Formula & Space group & Case & experimental value & Functional & Remark & Ionization potential [eV] \\
\hline
InGaAlAs$_{3}$ & P3m1, trigonal & (11$\bar{2}$0)-oriented surface, 6.2 Å thick film & - & LDA & - & 5.23 \\
orthorhombic germanium(II) sulfide & - & nanosheet, N = 2 layers & GeS (orthorhombic (GeS-type, Pnma)): ionisation energy = 5.7 eV (photoemission) & PBE0@PBE & - & 5.62 \\
CdZn3O4 & P3m1 & (11-20) surface, 4.9 Å film & - & HSEsol & - & 6.99 \\
Li$_{5}$NCl$_{2}$ & R$\bar{3}$m, rhombohedral & (11$\bar{2}$0)-oriented surface, 3.6 Å thick film & - & PBEsol & - & 3.03 \\
Al$_{4}$P$_{3}$N & - & nanosheet & - & LDA & - & 5.35 \\
CaMgO$_{4}$ & P2$_{1}$/c, monoclinic & (001)-oriented surface, 7.7 Å thick film & - & HSE06@PBE & - & 5.96 \\
SnGe$_{2}$Se$_{2}$Te & P3m1, trigonal & (11$\bar{2}$0)-oriented surface, 8.3 Å thick film & - & r2SCAN & - & 5.02 \\
InGaN2 & Pmn21 & (100) surface, 5.1 Å film & - & HSE06@PBE & - & 6.13 \\
alpha-SnO & P4/nmm & sheet, 4 layers & SnO (P4/nmm): ionisation energy = 4.65 eV (film, p-type, measured in air, photoelectron spectroscopy in air) & PBEsol & - & 4.29 \\
rutile-type silicon(IV) oxide & - & (001)-oriented surface, 5.4 Å thick film & SiO2 (amorphous): ionisation energy = 9.4 eV & RPBE & - & 7.84 \\
Mg$_{4}$S$_{2}$SeTe & P3m1, trigonal & (11$\bar{2}$0)-oriented surface, 6.3 Å thick film & - & PBE & - & 5.81 \\
Hf$_{2}$ZrSe$_{4}$S$_{2}$ & - & nanosheet & - & PBE & - & 5.56 \\
InGa$_{4}$As$_{5}$ & R3m, rhombohedral & (11$\bar{2}$0)-oriented surface, 6.1 Å thick film & - & PBEsol & - & 5.00 \\
In$_{3}$NPAs & P3m1, trigonal & (11$\bar{2}$0)-oriented surface, 8.0 Å thick film & - & PBEsol & - & 5.11 \\
Ga2SeS & - & sheet & - & PBEsol & doubtful & 6.21 \\
LaSO & Cmce, orthorhombic & (110)-oriented surface, 5.4 Å thick film & - & PBEsol & - & 3.99 \\
zirconium(IV) oxide & - & (010)-oriented slab, t ≈ 10 Å, outermost O atoms replaced with Se & - & HSE06@PBE & - & 6.97 \\
bismuth oxysulphide & I4/mmm, tetragonal & (101)-oriented surface, 3.7 Å thick film & - & HSE06@PBE & - & 5.81 \\
hexagonal trirubidium antimonide & - & (0001)-oriented surface, 22.3 Å thick film & Rb3Sb (P63/mmc): ionisation energy = 2.2 eV (film, effective photoemission threshold of photocathode) & r2SCAN+D4 & - & 2.07 \\
CuPt-ordered Ga$_{2}$PAs & R3m, rhombohedral & (11$\bar{2}$0)-oriented surface, 3.9 Å thick film & - & PW91 & - & 5.32 \\
Ga$_{3}$Al$_{2}$As$_{4}$Sb & R3m, rhombohedral & (11$\bar{2}$0)-oriented surface, 6.1 Å thick film & - & PBEsol & - & 5.06 \\
GeIBr & - & nanosheet & - & PBEsol & - & 5.91 \\
BeGeAs2 & P3m1 & (11-20) surface, 9.5 Å film & - & rSCAN & - & 5.36 \\
Pb$_{2}$SSe & P4mm, tetragonal & (110)-oriented surface, 15.3 Å thick film & - & HSE06@PBE & - & 4.76 \\
SnGeO$_{4}$ & P$\bar{4}$2$_{1}$m, tetragonal & (100)-oriented surface, 4.7 Å thick film & - & PBE & - & 8.34 \\
hexagonal cadmium(II) telluride & P6$_{3}$mc, hexagonal & (10$\bar{1}$0)-oriented surface, 15.7 Å thick film & CdTe (F-43m): ionisation energy = 5.8 eV & HSE06@PBE & - & 5.59 \\
disilver sulfide & Cmcm, orthorhombic & (010)-oriented surface, 13.9 Å thick film & - & vdW-DF-cx & - & 5.95 \\
zirconium triselenide & P2$_{1}$/m, monoclinic & nanosheet, N = 2 layers & - & r2SCAN & - & 5.46 \\
fluorite CdF2 & Fm-3m & (111) surface, 9.5 Å film & CdF2 (Fm-3m): ionisation energy = 11.7 eV (photoemission threshold, UPS) & HSE06@PBE & - & 9.97 \\
Ge4S2SeTe & Cm & sheet, 2 layers & - & rev-vdW-DF2 & doubtful & 4.79 \\
SnSSe & P3m1 & sheet, 1 layer & - & PBE0@PBE & doubtful & 7.17 \\
Sn2S3Se & C2/m & sheet, 2 layers & - & PBE+D3(BJ) & - & 6.23 \\